Calculations on YAgAu2 intermetallic (I4/mmm, no. 139) with DFT-HSE06 yield a cell volume per atom of 20 Å³/atom. With vdW-DF3-opt2, we obtain for Ba2MgInAl6 intermetallic (C222, no. 21) a near-Fermi-level density of states (DOS, window half-width ≈ 0.4 eV) of 0.293 states/eV per atom. With r2SCAN+SOC, we obtain for cesium zinc tin telluride (Cs2ZnSnTe4) (I-42m, no. 121) a computed E_g (direct) of 1.595 eV. Calculations on NaPSe3 (C2/m, no. 12) with DFT-PBEsol yield a computed E_g (direct) of 1.370 eV. Measurements on TaB2 (P6/mmm) find a volume of 8.98 Å³/atom (diffraction). With HISS+SOC, we obtain for AlB2-type TaB2 (P6/mmm) a cell volume per atom of 9 Å³/atom. With rev-vdW-DF2, we obtain for Sr2In intermetallic (I4/mmm, no. 139) a computed band gap of 0.0 eV. Calculations on ordered In0.75Ga0.25Bi (P-4m2, no. 115) with DFT (LDA) (remark: without LO-TO splitting) yield a highest-frequency Γ mode without LO–TO splitting of 179 cm-1. Calculations on sodium lithium barium phosphide (Na2Li2BaP2) (R-3m, no. 166) with DFT-r2SCAN yield a m_e* of 0.42 m_0. Calculations on CoPtNi intermetallic (Imm2, no. 44) with DFT (LDA) (remark: doubtful: it includes the strain energy of another functional's geometry) yield a formation energy of 0.0 eV per atom. With vdW-DF-cx, we obtain for Cd2InBiO6 (R3) a cell volume per atom of 14 Å³/atom. With HSE12s, we obtain for ordered Ga0.5Al0.5As (R3m, no. 160) a lowest optical-branch frequency at the BZ center (negative for an imaginary mode) of 57.83 cm-1. With DFT (LDA), we obtain for TlSbF4 (C2) a computed band gap of 4.1 eV. With DFT-PBEsol, we obtain for InGa3PSb3 (Cm, no. 8) a near-Fermi-level density of states (DOS, window half-width ≈ 0.2 eV) of 0.392 states/eV per atom. Calculations on Cs4Sr4AsPBi2 (I4mm) with MACE-MPA-0 (machine-learned potential) yield a cell volume per atom of 45 Å³/atom. Calculations on BaCaSr2Au8 intermetallic (C2/m, no. 12) with DFT-HSE06 yield a formation energy of -0.7 eV per atom. Calculations on hafnium tantalum vanadium nitride (HfTa2V3N6) (P-6m2, no. 187) with DFT-r2SCAN yield a cell volume per atom of 10 Å³/atom. With DFT-r2SCAN, we obtain for SrCoO2 (P3121) a maximum phonon frequency at Γ (simulation cell) of 620.0 cm-1 and a highest spin magnetic moment among all atomic sites of 2.450 Bohr magnetons. With r2SCAN+D3(BJ)+SOC, we obtain for Mg2RuGa3 intermetallic (R-3m, no. 166) a formation energy of -0.3 eV per atom. Calculations on LiYCl4 (C2/m) (+2% uniaxial strain along [010], other dimensions held) with HSE06+D3 yield an average nearest-neighbor distance of 2.617 Å, a shortest Li–neighbor distance in the first coordination shell of 2.628 Å and a longest Li bond length in the first coordination shell of 2.670 Å. With DFT-r2SCAN, we obtain for Fr2KAsH2F4 (I4/mmm, no. 139) a density of 5.272 g cm⁻³, an average nearest-neighbor distance of 2.330 Å, a unit-cell edge length a of 6.589 Å, a unit-cell parameter c of 9.258 Å and a mean bond length between the As site and its 6 nearest neighbours of 2.030 Å. Calculations on rubidium calcium cadmium fluoride (Rb2CaCdF6) (Fm-3m, no. 225) with PBEsol0 yield a computed E_g (direct) of 8.216 eV. With DFT-PBEsol, we obtain for MgCd2HgTe4 (Amm2) a shear sound speed (polycrystalline) of 1.510 km/s and a Debye temperature derived from elastic moduli of 156.0 K. With optPBE-vdW, we obtain for NaCaCdInBr6 (R3, no. 146) a cell volume per atom of 33 Å³/atom. Calculations on lithium barium thallium antimonide (LiBaTlSb2) (I-4m2, no. 119) with SOGGA11 yield a formation energy of -0.7 eV per atom.